First-principles data

GFN1-xTB (tight binding) run on zinc-blende InP, +2.4% axial strain in the [001] direction finished: V/N = 26.8 Å³ per atom [measured: unstrained InP (F-43m): volume = 25.27 Å³/atom (diffraction)]
PBE+U run on ZnLi2OSe (#123), +2.4% axial strain in the [100] direction finished: V/N = 13.1 Å³ per atom
PET-MAD-S 1.6 (machine-learned potential) run on Ba6GeN2Te (P-6m2), +1% biaxial strain in the (0001) plane finished: V/N = 33.1 Å³ per atom
DFT-PBE run on ordered MgTi0.5Zr0.5O3 (#146) finished: V/N = 11.4 Å³ per atom